DFT results

CdNi2O3 [P-3m1]; r²SCAN+U; largest atomic moment: 1.68 μB; magnetisation: 0.00 T; lead of parallel spins over the best other order: -83 meV per magnetic atom
NaMo2O2(PO4)(P2O7) [P-1]; r²SCAN+U (remark: the magnetic order is undecided); largest atomic moment: 0.44 μB; magnetisation: 0.00 T; lead of parallel spins over the best other order: -3 meV per magnetic atom
CsVBr3 [P63/mmc]; r²SCAN+U; largest atomic moment: 2.56 μB; magnetisation: 0.00 T; lead of parallel spins over the best other order: -78 meV per magnetic atom [measured: ordered moment = 1.87 μB (CsNiCl3 type, for V, neutron diffraction)]
K2CuO2 [Immm]; r2SCAN meta-GGA; largest atomic moment: 0.58 μB; magnetisation: 0.00 T; lead of parallel spins over the best other order: -9.7 meV per magnetic atom
Ti2FeRu5B2 [P4/mbm]; r2SCAN meta-GGA; largest atomic moment: 2.95 μB; magnetisation: 0.00 T; size of the spin polarisation at Fermi level: 0.0 %; lead of parallel spins over the best other order: -43 meV per magnetic atom
AgCuF6 [R-3]; GGA-PBE; largest atomic moment: 0.67 μB; magnetisation: 0.00 T; lead of parallel spins over the best other order: -35 meV per magnetic atom
NaCoF3 [Cmcm]; r2SCAN meta-GGA; largest atomic moment: 2.60 μB; magnetisation: 0.00 T; lead of parallel spins over the best other order: -36 meV per magnetic atom [measured: NaCoF3 (Pnma): ordered moment = 2.89 μB (for Co, 4 K, powder neutron diffraction)]
Eu2RhPd2Si3 [Amm2]; r2SCAN meta-GGA; largest atomic moment: 6.72 μB; magnetisation: 0.00 T; size of the spin polarisation at Fermi level: 0.0 %; lead of parallel spins over the best other order: -7 meV per magnetic atom
La3MnN4H [I4/mcm]; r2SCAN meta-GGA; largest atomic moment: 2.02 μB; magnetisation: 0.00 T; lead of parallel spins over the best other order: -112 meV per magnetic atom
CePd3Si2 [Imma]; r2SCAN meta-GGA; largest atomic moment: 1.13 μB; size of the spin polarisation at Fermi level: 12 %
ZrMnCoRh [F-43m]; r2SCAN meta-GGA; largest atomic moment: 3.88 μB; magnetisation: 0.98 T; size of the spin polarisation at Fermi level: 60 %; lead of parallel spins over the best other order: 97 meV per magnetic atom
Ba3Fe4CrO12 [C2]; r²SCAN+U; largest atomic moment: 3.65 μB; magnetisation: 0.00 T; lead of parallel spins over the best other order: -317.6 meV per magnetic atom
CoAuTe4 [P2/m]; r2SCAN meta-GGA (remark: the magnetic order is undecided); largest atomic moment: 0.19 μB; magnetisation: 0.01 T; size of the spin polarisation at Fermi level: 43 %; lead of parallel spins over the best other order: 1 meV per magnetic atom
Co2Cu [R-3m]; r2SCAN meta-GGA (remark: the magnetic order is undecided); largest atomic moment: 1.93 μB; magnetisation: 1.26 T; size of the spin polarisation at Fermi level: 36 %; lead of parallel spins over the best other order: 0.0 meV per magnetic atom
UOF2 [Cmcm]; r²SCAN+rVV10 (remark: the magnetic order is undecided); largest atomic moment: 1.62 μB; magnetisation: 0.48 T; lead of parallel spins over the best other order: 1 meV per magnetic atom
Sc3RhN [P4/nmm]; r2SCAN meta-GGA; largest atomic moment: 0.19 μB; magnetisation: 0.00 T; size of the spin polarisation at Fermi level: 0.0 %; lead of parallel spins over the best other order: -10 meV per magnetic atom
GdTaOs2 [Fm-3m]; r2SCAN meta-GGA; largest atomic moment: 7.00 μB; magnetisation: 1.16 T; size of the spin polarisation at Fermi level: 3 %; lead of parallel spins over the best other order: 4 meV per magnetic atom
CsTiBr4 [Cmcm]; r²SCAN+rVV10; largest atomic moment: 0.85 μB; magnetisation: 0.00 T; lead of parallel spins over the best other order: -17 meV per magnetic atom
Sc2FeB2 [P4/nmm]; r2SCAN meta-GGA (remark: the magnetic order is undecided); largest atomic moment: 1.85 μB; magnetisation: 0.18 T; size of the spin polarisation at Fermi level: 28 %; lead of parallel spins over the best other order: 0.0 meV per magnetic atom
HfNi5 [P6/mmm]; GGA-PBE; largest atomic moment: 0.30 μB; magnetisation: 0.17 T; size of the spin polarisation at Fermi level: 34 %; lead of parallel spins over the best other order: 4 meV per magnetic atom
BaCrO2 [P4/mmm]; r²SCAN+U+rVV10; largest atomic moment: 2.86 μB; magnetisation: 0.00 T; lead of parallel spins over the best other order: -185 meV per magnetic atom
Ni2PdSe3 [P63/mcm]; r2SCAN meta-GGA; largest atomic moment: 1.03 μB; magnetisation: 0.00 T; size of the spin polarisation at Fermi level: 0.0 %; lead of parallel spins over the best other order: -115 meV per magnetic atom
KRuO3 [Pn-3]; r2SCAN meta-GGA; largest atomic moment: 1.36 μB; magnetisation: 0.00 T; lead of parallel spins over the best other order: -152 meV per magnetic atom
NiFeO(PO4) [Pnma]; r2SCAN meta-GGA; largest atomic moment: 3.76 μB; magnetisation: 0.00 T; lead of parallel spins over the best other order: -104 meV per magnetic atom
MgV2O3 [C2/m]; r²SCAN+rVV10; largest atomic moment: 2.08 μB; magnetisation: 0.00 T; lead of parallel spins over the best other order: -413 meV per magnetic atom
glaserite-type Na3Fe(PO4)2; r²SCAN+U; largest atomic moment: 4.06 μB; magnetisation: 0.00 T; lead of parallel spins over the best other order: -6 meV per magnetic atom [measured: saturation moment per atom = 0.375 μB (powder, in a saturating field, 1.4 K, pulsed-field magnetisation to 50 T)]
VO [Amm2]; r²SCAN+U; largest atomic moment: 2.15 μB; magnetisation: 0.00 T; lead of parallel spins over the best other order: -450.1 meV per magnetic atom
SrMo2O2(P2O7)2 [P21/c]; r²SCAN+U; largest atomic moment: 0.44 μB; magnetisation: 0.00 T; lead of parallel spins over the best other order: -4 meV per magnetic atom
Na2MnO4 [Cmcm]; r²SCAN+U+rVV10 (remark: the magnetic order is undecided); largest atomic moment: 0.84 μB; magnetisation: 0.13 T; lead of parallel spins over the best other order: 0.0 meV per magnetic atom
Sr3EuO4 [Cmmm]; r2SCAN meta-GGA; largest atomic moment: 6.67 μB; magnetisation: 0.60 T; size of the spin polarisation at Fermi level: 90 %; lead of parallel spins over the best other order: 5 meV per magnetic atom
Na3Ni2RuO6 [C2/m]; r²SCAN+U (remark: the magnetic order is undecided); largest atomic moment: 1.65 μB; magnetisation: 0.00 T; lead of parallel spins over the best other order: -46 meV per magnetic atom
CrTh2ReN6 [Fm-3m]; r2SCAN meta-GGA; largest atomic moment: 1.60 μB; magnetisation: 0.00 T; size of the spin polarisation at Fermi level: 0.0 %